Simulation summary

* MgCdZnO<sub>3</sub> (space group P3m1), ε<sub>biax</sub> = +2% in the (11-20) plane: DFT (PBEsol) volume 10.9 Å³/atom
* CuNi (space group P4/nmm): DFT (PBEsol) density of states within about 0.2 eV of the Fermi level 1.114 states/eV per atom, mean Fermi velocity 2.519 10⁵ m/s, spin polarisation near the Fermi level -62.68 %, largest spin moment on one atom 0.436 μB
* KZnF<sub>3</sub> fluoroperovskite, -2.4% axial strain in the [001] direction: MACE-MPA-0 (machine-learned potential) energy relative to the unstrained cell 2.437 meV/atom, uniaxial stress, positive in tension -2.360 GPa
* ZrZn<sub>2</sub>Al (space group P4/mmm): DFT (PBEsol) bulk modulus 112 GPa
* Ba<sub>2</sub>LaSbO<sub>6</sub> (space group R-3), under +2.25% shear between [1-100] and [11-20]: DFT (PBEsol) electron effective mass 0.59 m_e
* MoReS<sub>4</sub>, 2D slab, in-plane strain: -1.6%, biaxial: DFT (PBE) work function 4.48 eV
* NiAs2O6 (space group P-31m): AM05 largest spin moment on one atom 1.606 μB [experiment: ordered moment = 2.11 μB (for Ni, neutron powder diffraction)]
* Fe2Pt3Pd3 (space group P-4m2): PET-OMat-S (machine-learned potential) lowest optical phonon at the zone centre (negative if imaginary) 80.88 cm⁻¹
* SbI<sub>3</sub>, 2D slab, in-plane strain: +0.8%, biaxial: DFT (PBEsol) computed band gap 2.18 eV
* cubic AlInGa₆Sb₈ (space group F4̄3m), (110) in-plane biaxial strain of +3%, no out-of-plane cell relaxation: r2SCAN meta-GGA mean distance to the nearest neighbour 2.712 Å, shortest distance from In to its first shell of neighbours 2.816 Å, longest distance from In to its first shell of neighbours 2.834 Å
* NiCu<sub>2</sub> (space group I4/mmm): DFT-LDA (remark: doubtful) density of states within about 0.2 eV of the Fermi level 0.604 states/eV per atom
* CoPtNi<sub>2</sub> (space group P2/m): EAM (force field) shear modulus (Hill average) 65.43 GPa, Young's modulus (Hill average) 177.1 GPa, Poisson's ratio (Hill average) 0.353, longitudinal speed of sound in a polycrystal 4.660 km/s, transverse speed of sound in a polycrystal 2.221 km/s, elastic Debye temperature 328.3 K
* zinc blende GaN (space group F-43m): r2SCAN meta-GGA computed band gap 2.17 eV [experiment: band gap = 3.28 eV (zincblende)]
* CdHgZnTe<sub>3</sub> (space group P3m1): Stillinger-Weber (force field) shear modulus (Hill average) 17.92 GPa, Young's modulus (Hill average) 47.64 GPa, elastic constant C11 76.83 GPa, elastic constant C12 35.68 GPa, elastic constant C13 30.87 GPa, elastic constant C33 70.69 GPa
* B2 AlRu (space group Pm-3m), on the lattice of TiRu: PET-OMat-S (machine-learned potential) longitudinal speed of sound in a polycrystal 5.783 km/s, transverse speed of sound in a polycrystal 3.222 km/s, elastic Debye temperature 436.8 K
* LaFe<sub>2</sub>GaSn<sub>2</sub> (space group P2<sub>1</sub>/m): DFT (PBE) largest spin moment on one atom 1.780 μB